YIr2Si2 (P4/nmm): theory against experiment

Lattice constant a
- experiment: 4.072 Å (293 K, diffraction)
- experiment: 4.094 Å (powder XRD)
- calculated, r2SCAN meta-GGA: 4.111 Å
- calculated, DFT (PBEsol): 4.091 Å

Lattice constant c
- experiment: 9.686 Å (powder XRD)
- experiment: 9.72 Å (293 K, diffraction)
- calculated, r2SCAN meta-GGA: 9.83 Å
- calculated, DFT (PBEsol): 9.789 Å